Crystal & Space group & System & Theory & Remark & Result & measured \\
\hline
GaSb & - & (10-10)-oriented slab, ~8 Å thick & PBE0@PBE & - & calculated E_gap 1.7 eV & - \\
MgSnO3 & - & (0001) film, about 10 Å thick, with Ca for the outermost Mg & DFT (PBE) & - & calculated E_gap 2.6 eV & - \\
bcc Fe(001) surface & Im-3m & d_slab = 8.4 Å & EAM (force field) & - & E_surf 1.8 J m⁻² & Fe (Im-3m): mean surface energy 1.95 J/m² \\
SrPbBr2I2 & C2/m & - & HSE06@PBE & - & calculated lowest direct band-gap energy E_dir 3.630 eV & - \\
perovskite NaSbO3(100) surface & Pnma & d_slab = 5.5 Å & PET-OMat-S (machine-learned potential) & - & E_surf 0.9 J m⁻² & - \\
In3NPAs & P3m1 & (11-20) surface, 6.1 Å film & DFT (PBE) & - & ionisation energy 4.9 eV & - \\
SnSi2Ge3 & Imm2 & (010) surface, 18.2 Å film, hydrogen-capped & PBE0@PBE & - & calculated E_gap 1.8 eV & - \\
GaFe3O6 & R3 & - & DFT (PBEsol) & - & calculated density 6.039 g cm⁻³; mean NN distance 1.900 angstrom; a-axis length 4.896 angstrom; unit-cell edge length c 13.24 angstrom; average distance from Fe to its 6 nearest neighbors 1.959 angstrom; average distance from Ga to its 6 nearest neighbors 1.991 angstrom & - \\
In2AlAs2Sb & P3m1 & Si substituting for Sb, under -1.6% of biaxial strain in the (0001) plane (on the ordered crystal's own axes), 1 in 4 & DFT-LDA & doubtful & total spin magnetic moment of the cell 0.001 μ_B; largest atomic spin magnetic moment 0.000 μ_B & - \\
Y2O3 & P21/m & - & DFT (PBEsol) & - & formation energy from the elements -3.6 eV atom⁻¹ & Y2O3 (Ia-3): formation enthalpy -1905.3 kJ/mol (298 K) \\
Fe3Co2Ni & P4/mmm & - & LAK & - & density of states within about 0.4 eV of the Fermi energy 0.694 states/eV per atom; spin polarisation of the electronic states near the Fermi level -63.53 %; largest atomic spin magnetic moment 3.088 μ_B & - \\
hexagonal MoP(11-20) surface & - & d_slab = 8.0 Å & DFT (PBEsol) & - & density of states within about 0.2 eV of the Fermi energy 0.932 states/eV per atom & - \\
InScGaAlO6 & R3 & - & DFT-LDA & - & V/N 10 Å^3/atom & - \\
K2AgSbCl6 & Fm-3m & - & DFT (PBEsol) & - & electron effective mass m* 0.35 m_0 & - \\
NaInS2 & R-3m & - & DFT-LDA & - & calculated E_gap 1.7 eV & band gap 2.3 eV \\
As2Se3 & C2/m & - & PBE+D3(BJ) & - & a-axis length 13.20 angstrom; lattice constant b 3.745 angstrom; unit-cell edge length c 9.259 angstrom; calculated density 5.642 g cm⁻³; mean NN distance 2.538 angstrom; conventional unit-cell parameter β 96.09 deg & a = 13.37, b = 3.73, c = 9.31 Å (powder, diffraction, on the paper's own axes); As2Se3 (amorphous): density 4.62 g/cm³ (bulk glass) \\
NaO3Br & P213 & - & r2SCAN meta-GGA & - & a-axis length 6.653 angstrom; calculated density 3.403 g cm⁻³ & a = 6.703 Å (cubic), density 3.339 g/cm³ (cubic, X-ray density) \\
HfO2 & P42/nmc & - & DFT (PBEsol) & - & formation energy from the elements -3.6 eV atom⁻¹ & HfO2 (phase not stated): formation enthalpy -1113.7 kJ/mol \\
TaRhTe3S & - & two-dimensional (2D) nanosheet & DFT (PBE) & - & electron work function 4.3 eV & - \\
Ga2Al2P3Cl3(100) surface & C2 & d_slab = 20.5 Å & DFT (PBEsol) & - & ionisation energy 5.6 eV & - \\
β-WB & Cmcm & neutral B-site vacancy, in the tungsten-rich limit, using a cell of 28 atoms & r2SCAN meta-GGA & doubtful: it includes the strain energy of another functional's geometry & formation energy -0.4 eV & - \\
Cd2ZnS2Se & P3m1 & - & DFT-LDA & - & calculated lowest direct band-gap energy E_dir 0.359 eV & - \\
ordered CdSe0.5Te0.5(11-20) surface & P3m1 & d_slab = 9.1 Å & revPBE & - & ionisation energy 5.5 eV & - \\
SnGe2 & P3m1 & (11-20) surface, 6.4 Å film, hydrogen-capped & DFT (PBEsol) & - & calculated E_gap 1.0 eV & - \\
NiCu3(110) surface & Pmmm & d_slab = 8.3 Å & r2SCAN meta-GGA & doubtful & density of states within about 0.2 eV of the Fermi energy 0.582 states/eV per atom & - \\
K2NaCl3 & P-3m1 & Rb substituting for K, substituted fraction x = 1/8 & r2SCAN meta-GGA & doubtful: it includes the strain energy of another functional's geometry & ΔE_sub 0.1 eV & - \\
Zr3SiO8 & Cmmm & neutral Zr-site vacancy (site 1 of 2), 24 atoms per supercell & r2SCAN meta-GGA & - & average outward breathing displacement of the defect's nearest neighbours 0.135 angstrom; maximum displacement of a host atom from its unrelaxed position 0.237 angstrom & - \\
corundum-type In2O3 & R-3c & - & PBE+D3 & doubtful: it includes the strain energy of another functional's geometry & formation energy from the elements -1.6 eV atom⁻¹ & formation enthalpy -925.92 kJ/mol (α, 298 K) \\
Ba3LaAs2(100) surface & Immm & d_slab = 7.0 Å & DFT (PBEsol) & - & density of states within about 0.2 eV of the Fermi energy 0.836 states/eV per atom & - \\
MgCd2ZnSO3 & Pm & - & MACE-MPA-0 (machine-learned potential) & - & polycrystalline transverse sound velocity 1.917 km/s; Debye temperature derived from elastic moduli 248.7 K & - \\
ordered Sn0.5Ge0.5Se(11-20) surface & R3m & d_slab = 6.2 Å & optB88-vdW & - & ionisation energy 4.9 eV & - \\
InGaAlAs3(11-20) surface & P3m1 & d_slab = 6.2 Å & DFT (PBE) & - & ionisation energy 5.1 eV & - \\